Simulation summary

Li2O in Fm-3m, -4.5% biaxial strain in the (110) plane by DFT (LDA) → volume per atom 7.0 Å3/atom; vs experimental value: unstrained Li2O (Fm-3m): volume 8.22 Å³/atom (diffraction)
InGa3AlSb5 in R3m, no. 160 by r²SCAN+D3(BJ) → volume per atom 29.7 Å3/atom
InGa2AlSb4 in I-4, no. 82 by DFT (LDA) → volume per atom 29.1 Å3/atom
Al2NP in Pmc2_1, no. 26 by r²SCAN+D3(BJ) → volume per atom 14.5 Å3/atom
4H-germanium in P6_3/mmc, no. 194, started as P63/mmc by r²SCAN+D3(BJ) → volume per atom 22.6 Å3/atom; vs experimental value: Ge (Fd-3m): volume 22.63 Å³/atom (298 K, diffraction)
TiLiB in Cmcm, no. 63 by PET-OMAD-S (machine-learned potential) → volume per atom 12.6 Å3/atom
Fr2PdH6 in Fm-3m, no. 225, at 2 GPa by PET-MAD-S 1.6 (machine-learned potential) → volume per atom 20.3 Å3/atom
MgLiVO4 in Cmcm, no. 63 by DFT-PBEsol → volume per atom 10.7 Å3/atom; vs experimental value: volume 10.80 Å³/atom (293 K, diffraction)